Calculated properties

formula	symmetry	method	calculated band-gap energy [eV]	experiment
wurtz-stannite AgCd2GaSe4	Pmn2_1	GW (G0W0@r²SCAN)	1.67	band gap = 1.7 eV (293 K, optical absorption edge)
Mn3AlO6	C2/m	HSE06	0.00	-
RbK3Mo2O8	P-3m1	HSE06	6.02	-
Cs2SeF6	P-3m1	r2SCAN	4.51	-
ZrTiPd2Sn2	Pm	HSE06	0.69	-
BaAg(SeO3)2	C2/c	r2SCAN	0.88	-
Na4SeS	P4/mmm	HSE06	3.20	-
Ba2Cu3AmO6	P4/mmm	r²SCAN+U	0.11	-